DFT results

When uraninite (O2U) is calculated with AM05, the cell parameter a is 5.351 Å. Experiment gives O2U (Fm-3m) a = 5.468 Å (fluorite).
We ran revPBE on Ce2O3 (space group P-3m1) and found that its cell parameter a is 3.857 Å and its unit-cell edge length c is 6.140 Å. Experimentally, it has a = 3.888, c = 6.062 Å (hexagonal).
When yellow-phase CsI3Pb is calculated with r²SCAN, the cell parameter a is 10.669 Å, the lattice parameter b is 4.847 Å and the unit-cell edge length c is 18.017 Å. Experimentally, it has a = 8.864, b = 12.484, c = 8.578 Å (295 K, diffraction, on the paper's own axes).
When RbInS2 (rubidium indium sulfide) (space group #15) is calculated with PBE0, the cell parameter a is 11.210 Å, the lattice parameter b is 11.210 Å, the unit-cell edge length c is 15.729 Å and the lattice parameter β is 100.33 °. In experiments on RbInS2 (C2/c), a = 11.065, b = 11.064, c = 15.58 Å (single crystal, 153 K, single-crystal X-ray diffraction, on the paper's own axes).
When o-PSi is calculated with revTPSS, the cell parameter a is 3.503 Å, the lattice parameter b is 20.349 Å and the unit-cell edge length c is 14.834 Å. In the lab, it shows a = 3.526, b = 20.563, c = 13.666 Å (single crystal, 293 K, single-crystal X-ray diffraction, on the paper's own axes).
We ran B3LYP on scheelite O4SrW (space group #88) and found that its cell parameter a is 5.498 Å and its unit-cell edge length c is 12.133 Å. As measured, it has a = 5.411, c = 11.924 Å (tetragonal).
When TbB2 (terbium boride) (space group #191) is calculated with LAK, the cell parameter a is 3.321 Å and the unit-cell edge length c is 3.921 Å. Measurements on it find a = 3.28, c = 3.86 Å (hexagonal).
When YAu3 (space group Pmmn) is calculated with revPBE+D3, the cell parameter a is 4.952 Å, the lattice parameter b is 6.035 Å and the unit-cell edge length c is 5.097 Å.
We ran r²SCAN on Tl2Te3 (thallium telluride) (space group #9) and found that its cell parameter a is 12.109 Å, its lattice parameter b is 6.842 Å, its unit-cell edge length c is 10.402 Å and its lattice parameter β is 122.09 °.
We ran HSEsol on B2 HfRu (space group #221) and found that its cell parameter a is 3.205 Å. Experimentally, it has a = 3.225 Å (diffraction).
We ran BLYP on K3B6O10Cl (space group R3m) and found that its cell parameter a is 10.223 Å and its unit-cell edge length c is 9.190 Å. In the lab, it shows a = 10.062, c = 8.836 Å (X-ray diffraction).
When anatase (O2Ti) is calculated with HSE06+D3, the cell parameter a is 3.746 Å and the unit-cell edge length c is 9.470 Å. When it is measured, a = 3.78, c = 9.52 Å (anatase).
When La3Si2 (lanthanum silicide) (space group #127) is calculated with vdW-DF2, the cell parameter a is 8.105 Å and the unit-cell edge length c is 4.593 Å. In the lab, it shows a = 7.87, c = 4.5 Å.
We ran GGA-PBE on B11 ZrAg (space group P4/nmm) and found that its cell parameter a is 3.495 Å and its unit-cell edge length c is 6.643 Å. As measured, it has a = 3.471, c = 6.603 Å (B11).
When SrCrO4 (strontium chromium oxide) (space group #14) is calculated with BEEF-vdW, the cell parameter a is 6.898 Å, the lattice parameter b is 7.551 Å, the unit-cell edge length c is 8.770 Å and the lattice parameter β is 126.26 °. Experiment gives it a = 7.065, b = 7.376, c = 6.741 Å (monazite-type, P21/n setting, powder XRD, on the paper's own axes).
We ran r²SCAN+D4 on C40 Si2Ta and found that its cell parameter a is 4.767 Å and its unit-cell edge length c is 6.543 Å. In experiments on it, a = 4.784, c = 6.57 Å (hexagonal).